Simulation summary

PET-OMAD-S (machine-learned potential) gives SnCdSeTe in P4/mmm a volume per atom of 26.6 Å3/atom.

GGA-PBE gives Pb2TiSnO6 in Fm-3m (-2% uniaxial strain along [110]) a density of 8.520 g cm⁻³, an average distance from each atom to its closest neighbor of 2.138 Å, a distance from lead to the closest atom in its first coordination shell of 2.764 Å, a longest Pb bond length in the first coordination shell of 2.963 Å and a ⟨ε_⊥⟩ of 0.763 %.

GGA-PBEsol gives Ga3P2As in Cm (Cm site ordering) a unit-cell parameter a of 6.746 Å, a unit-cell edge length b of 11.69 Å, a lattice parameter c of 6.748 Å, a density of 4.582 g cm⁻³, an average distance from each atom to its closest neighbor of 2.366 Å and a cell angle beta (conventional cell) of 109.5 deg.

r²SCAN gives Na2MgC2O6 in R-3 (at 5 GPa) a wavenumber of the lowest-lying optical phonon at the Brillouin zone centre (negative if imaginary) of 129.9 1/cm, a mean electronic dielectric constant ε_∞ of 2.450, a directionally averaged long-wavelength refractive index of 1.565 and a birefringence (n_e − n_o) of -0.149. In experiments on Na2MgC2O6 (eitelite, R-3) at ambient pressure, the refractive index is 1.6052 (at 589 nm, in the basal plane).

PET-OMAD-S (machine-learned potential) gives BaTe2 (barium ditelluride) in I4/mcm (+2% biaxial strain parallel to (001)) an elastic strain energy of 5.224 meV per atom and an average in-plane stress (σ_xx + σ_yy)/2 (tensile > 0) of 1.119 GPa.

PET-OMat-S (machine-learned potential) predicts that ZrVW in Imma has a volume per atom of 17.7 Å3/atom.

r2SCAN+D3(BJ) predicts that Mg2PBr in R3m has an E_f of -0.94 eV per atom.

GGA-PBE gives TaCu in P4/mmm a density of 13.37 g cm⁻³, an average distance from each atom to its closest neighbor of 2.770 Å, a unit-cell parameter a of 2.800 Å, a lattice parameter c of 3.874 Å and a ⟨d⟩ from the Ta site to its 12 NNs of 2.780 Å.

PBE+D3(BJ) gives Ta2Pt2SSe7 in Pm (+1.5% biaxial strain parallel to (001)) a unit-cell parameter a of 6.129 Å, a unit-cell edge length b of 3.603 Å, a lattice parameter c of 11.37 Å, a density of 8.845 g cm⁻³, an average distance from each atom to its closest neighbor of 2.506 Å and a distance from platinum to the closest atom in its first coordination shell of 2.399 Å.

LDA gives Si3GeAs4SeO in P1 an average electron effective mass of 0.54 m₀.

r²SCAN gives face-centered cubic aluminum (at 4 GPa) a DOS within ~0.2 eV of E_F of 0.341 states/eV per atom, an average electron speed at the Fermi level of 15.32 10⁵ m/s, a ħω_p (directional average) of 12.37 eV and a direction-averaged resistivity scaling figure of merit (ρ_0λ) of 5.386 10⁻¹⁶ Ω m². In the lab, Al (Fm-3m) at ambient pressure shows a plasma energy of 15.1 eV (Drude plasma energy) and a product of resistivity and mean free path of 7.6 10⁻¹⁶ Ω m² (single crystal, by Fuchs' model, residual resistivity against thickness).

GGA-PBEsol gives Bi2CoNiO6 in P4mm a volume per atom of 11.4 Å3/atom.

r²SCAN predicts that TiNb2TaC4 in P2/m (under uniaxial strain of +4.5% in the [100] direction, other dimensions fixed) has an average distance from each atom to its closest neighbor of 2.232 Å, a distance from niobium to the closest atom in its first coordination shell of 2.248 Å and a longest Nb bond length in the first coordination shell of 2.301 Å.

PET-OMat-S (machine-learned potential) predicts that TaVN2 in P-6 has a volume per atom of 10.5 Å3/atom.

GW (G0W0@PBE) predicts that YIn5N6 in P-3m1 has a theoretical E_g^dir of 0.852 eV.

HSE06@PBE predicts that Al4B3P7 in Cm has a theoretical E_gap of 1.57 eV.

LAK predicts that TaNbCo4 in P-6m2 (spins ferromagnetic) has a theoretical E_gap of 0.00 eV.

GGA-PBEsol gives K3NbO8 in I-42m (+1% biaxial strain in the (110) plane) (remark: doubtful) an orientationally averaged effective hole mass (harmonic average) of 3.600 m₀.

PET-OMAD-S (machine-learned potential) predicts that In3AlAs4 in Cm (-1% biaxial strain parallel to (001)) has a volume per atom of 26.5 Å3/atom.

LDA gives CdNi3O4 in Pm-3m (uniaxially strained by +1% along [111]) (remark: doubtful) a largest local magnetic moment (spin contribution) of 0.000 Bohr magnetons.

GGA-PBEsol gives InGaO3 in R3c a volume per atom of 11.1 Å3/atom. In the lab, InGaO3 (P63/mmc) shows a volume of 11.42 Å³/atom (diffraction).

LAK gives FeCo2Pd in P-6m2 a DOS within ~0.2 eV of E_F of 0.522 states/eV per atom, an average electron speed at the Fermi level of 4.699 10⁵ m/s, a spin polarization near the Fermi level of -54.56 % and a largest local magnetic moment (spin contribution) of 2.967 Bohr magnetons.

MACE-MPA-0 (machine-learned potential) predicts that cubic BaFeO3 in Pm-3m (+1% biaxial strain parallel to (001)) has a volume per atom of 13.2 Å3/atom. Experimentally, unstrained BaFeO3 (R3m) has a volume of 13.08 Å³/atom (293 K, diffraction).

GGA-PBE gives SrCu2Al2O6 in I4/mcm a volume per atom of 14.5 Å3/atom.

GGA-PBEsol predicts that GaBAsSb in R3m has a volume per atom of 19.5 Å3/atom.

GGA-PBEsol predicts that zinc-blende lead selenide (remark: without LO-TO splitting) has an ω_max(Γ) of 124 1/cm. Measurements on PbSe (Fm-3m) find a zone-centre TO phonon of 5.4 meV, or 43.6 cm⁻¹ (far-infrared reflection).

rev-vdW-DF2 predicts that NiBNP in P-6m2 (+1.2% biaxial strain parallel to (0001)) has an ε_⊥ (normal to the (0001) plane) of -1.327 %.

r2SCAN+D3(BJ) gives gamma-Cu3Sn in Fm-3m a volume per atom of 13.7 Å3/atom. Experimentally, Cu3Sn (Cmcm) has a volume of 14.28 Å³/atom (293 K, diffraction).

GGA-PBE predicts that FePt in R-3m (spins alternating (10-11) planes) (remark: doubtful: it includes the strain energy of another functional's geometry) has a total energy with respect to the ferromagnetically initialised solution of 122.2 meV per Fe atom.

PET-MAD-S 1.6 (machine-learned potential) predicts that open-framework silicon (Si24) has a v_t (polycrystal) of 4.783 km/s and a θ_D^el of 565.3 K. When Si (Fd-3m) is measured, the transverse speed of sound is 5.34 km/s. When Si (diamond, Fd-3m) is measured, the Debye temperature is 640 K (300 K).

GGA-PBEsol predicts that MnZn3SeTe3 in Amm2 (at 1 GPa) has a unit-cell parameter a of 4.232 Å, a unit-cell edge length b of 8.355 Å, a lattice parameter c of 11.92 Å, a density of 5.618 g cm⁻³, an average distance from each atom to its closest neighbor of 2.527 Å and a distance from tellurium to the closest atom in its first coordination shell of 2.582 Å.

r²SCAN gives rock-salt GeSe in Fm-3m (at 0.5 GPa) a theoretical E_gap of 0.00 eV. Experiment gives GeSe (orthorhombic) at ambient pressure a band gap of 1.2 eV (approximate value).